Computed values

| Compound | Space group | Case | Theory | Remark | Result | measured |
|---|---|---|---|---|---|---|
| CoS | Pa3̄ | - | DFT-r2SCAN | - | mean atomic volume 16.8 Å³/atom | CoS (P63/mmc): volume = 12.66 Å³/atom (diffraction) |
| InO₃Ru | P31c | - | DFT-r2SCAN | - | mean atomic volume 11.7 Å³/atom | - |
| Ba2AsN3 | Cmcm | (010) surface | DFT-r2SCAN | perhaps lowered by a distortion | γ_surf 0.68 J/m^2 | - |
| CrGeTi | P6̄2m | - | DFT-r2SCAN | - | ΔH_f -0.44 eV atom⁻¹ | - |
| Co4Pd | C2/c | - | r2SCAN+rVV10 | - | maximum local moment m_max 2.00 μ_B; saturation magnetic polarisation J_s 1.57 T; absolute value of the spin polarization at E_F 71 %; energy of the lowest non-ferromagnetic order relative to the ferromagnetic state 118 meV per magnetic atom | - |
| O₆RuSi | Cm | - | r2SCAN+rVV10 | - | ΔH_f -1.56 eV atom⁻¹ | - |
| MgO₆W₂ | Pbcn | - | r2SCAN+U | the magnetic order is undecided | maximum local moment m_max 0.39 μ_B; saturation magnetic polarisation J_s 0.23 T; energy of the lowest non-ferromagnetic order relative to the ferromagnetic state 0.0 meV per magnetic atom | - |
| BaTi4Cu2 | P4/mmm | - | DFT-r2SCAN | - | mean atomic volume 22.1 Å³/atom | - |
| BiTa₇ | F4₁32 | no spin | DFT-r2SCAN | - | ΔH_f 0.03 eV atom⁻¹ | - |
| NaClF2 | R-3m | - | DFT-r2SCAN | - | ΔH_f -1.74 eV atom⁻¹ | - |
| C₂O₁₀Sb₂Sn₂ | C2/m | - | r2SCAN+U+rVV10 | - | ΔH_f -1.48 eV atom⁻¹ | - |
| As₇Nb₉Pd | P6̄ | - | DFT-r2SCAN | - | ΔH_f -0.69 eV atom⁻¹ | - |
| GaMn₃V₂ | P3̄m1 | (112̄1)-oriented surface | DFT-r2SCAN | - | γ_surf 2.14 J/m^2 | - |
| SnIr2O7 | P21/c | - | r2SCAN+rVV10 | - | ΔH_f -1.05 eV atom⁻¹ | - |
| C₃SbY₂ | C2/m | - | r2SCAN+rVV10 | - | ΔH_f -0.59 eV atom⁻¹ | - |
| O₃PtSe | P2₁/m | - | r2SCAN+rVV10 | - | calculated E_gap 2.00 eV | - |
| BaAu3GaS4 | Pbca | - | DFT-r2SCAN | - | ρ_calc 6.57 g/cc; formation energy ΔE_cp relative to the most competing phases 6 meV/atom; atomisation energy per atom 3.88 eV atom⁻¹ | - |
| BaO₆SrZr₂ | Imm2 | - | AFQMC on cohesion (with the RPA's size correction) | - | E_coh (AFQMC) 6.87 eV atom⁻¹; fraction of the cohesive energy due to electron correlation 32 % | - |
| MgNb₂Si | Fmm2 | - | DFT-r2SCAN | - | ρ_calc 5.53 g/cc; atomisation energy per atom 5.19 eV atom⁻¹; D(E_F) 0.571 per eV per atom | - |
| Sb₂Ti | I4/mcm | - | r2SCAN+D4 | - | ρ_calc 7.53 g/cc; formation energy ΔE_cp relative to the most competing phases -47 meV/atom; D(E_F) 0.18 per eV per atom | - |
| CoGaS₅Ta | P6₃mc | - | r2SCAN+rVV10 | - | magnetic moment per atom 0.00 Bohr magnetons per atom | - |
| Cl₂FFe | Immm | - | the RPA on the spins' coupling (on r2SCAN+U's orbitals) | - | RPA energy difference ΔE = E(AFM) − E(FM) -80 meV per magnetic atom | - |
| BrCNa₂ | Immm | - | DFT-r2SCAN | - | mean atomic volume 22.9 Å³/atom | - |
| AsSb | Pbam | start: HSE06 | G0W0@HSE06 with spin-orbit coupling | - | energy margin of the topological classification (G0W0) 0.12 eV; signed inversion gap at the G0W0 level (negative when bands are inverted) 0.12 eV; lasting inversion energy from one-shot GW 0.12 eV | - |
| ClCuHgP | C2/m | - | r2SCAN+rVV10 | - | ρ_calc 5.81 g/cc; formation energy ΔE_cp relative to the most competing phases 88 meV/atom; atomisation energy per atom 2.79 eV atom⁻¹ | - |
| Se₂Si | P2₁/c | - | r2SCAN+rVV10 | - | ρ_calc 3.87 g/cc; atomisation energy per atom 3.91 eV atom⁻¹ | Se2Si (Ibam): density = 3.65 g/cm³; Se2Si (phase not stated): cohesive energy = 3.61 eV per atom (heats of formation) |
| O₈W₃ | C2/m | - | r2SCAN+U | - | ρ_calc 6.45 g/cc; formation energy ΔE_cp relative to the most competing phases 99 meV/atom | - |
| Al₅Fe₂Ga₃ | Cmcm | - | DFT-r2SCAN | - | maximum local moment m_max 1.10 μ_B; saturation magnetic polarisation J_s 0.00 T; absolute value of the spin polarization at E_F 0.00 % | - |
| AgRuV₂ | I4̄m2 | - | DFT-r2SCAN | - | mean atomic volume 14.4 Å³/atom | - |
| N₄Si₃ | Pmn2₁ | (101)-oriented surface | DFT-r2SCAN | - | γ_surf 2.49 J/m^2 | N4Si3 (phase not stated): mean surface energy = 1.8 J/m² (clean powder) |
| Au4ZrO4 | C2/c | - | DFT-r2SCAN | - | ρ_calc 10.96 g/cc; formation energy ΔE_cp relative to the most competing phases 199 meV/atom; atomisation energy per atom 4.52 eV atom⁻¹ | - |
| Bi₂O₆Sn | P312 | - | DFT-r2SCAN | - | magnetic moment per atom 0.00 Bohr magnetons per atom | - |